| Crystal | Symmetry | Functional | Result | lab value |
|---|---|---|---|---|
| AuInS | P21/c, monoclinic | r2SCAN shifted to the HSE06 gap | refractive index at long wavelengths 3.42; electronic permittivity 11.7; refractive index at 589 nm 4.38; birefringence at long wavelengths 0.979; birefringence at 589 nm 1.746; onset of direct absorption at 1 per μm 1.51 eV | - |
| Hf5Ga3S | P63/mcm, hexagonal | DFT (r2SCAN) | field gradient Vzz (Ga) 5.17 ×10²¹ V/m²; field gradient's asymmetry (Ga) 0.17; quadrupole coupling size (Ga) 21.4 MHz; highest NQR line (Ga) 10.7 MHz; field gradient Vzz (S) -3.19 ×10²¹ V/m²; field gradient's asymmetry (S) 0.00 | - |
| Ca4CuAuN2 | Amm2 | DFT (r2SCAN) | calculated band gap 0.0 eV | - |
| C4H5N3S | P-1 | r2SCAN+rVV10 | volume 10 Å³/atom | volume 10.78 Å³/atom (113 K, diffraction) |
| Sc3Mn3Ge2Si | P-62m | DFT (r2SCAN) | electrons per atom (filled shells, Sc 3d) 1.9; band centre from the Fermi level (filled shells, Sc 3d) -2.13 eV; electrons per atom (filled shells, Mn 3d) 5.7; band centre from the Fermi level (filled shells, Mn 3d) -3.00 eV; electrons per atom (filled shells, Ge 4s) 1.4; band centre from the Fermi level (filled shells, Ge 4s) -9.19 eV | - |
| Mg2HfZn9 | R-3m | DFT (r2SCAN) | mean interband ε2 from 800 to 2500 nm 46 | - |
| Cs2SrTiCl6 | Fm-3m, cubic | r2SCAN+U+rVV10 shifted to the HSE06 gap | refractive index at long wavelengths 1.71; electronic permittivity 2.92; refractive index at 589 nm 1.74; Abbe number 34; onset of direct absorption at 1 per μm 2.87 eV; calculated onset above band gap 0.20 eV | - |
| Zr3RhAl3Ge2 | P-62m, hexagonal | DFT (r2SCAN) | states at the Fermi level per eV per atom of its element (Zr 4d) 1.22; states at the Fermi level per eV per atom of its element (Rh 4d) 0.43; states at the Fermi level per eV per atom of its element (Al 3p) 0.19; states at the Fermi level per eV per atom of its element (Ge 4s) 0.008; states at the Fermi level per eV per atom of its element (Ge 4p) 0.12 | - |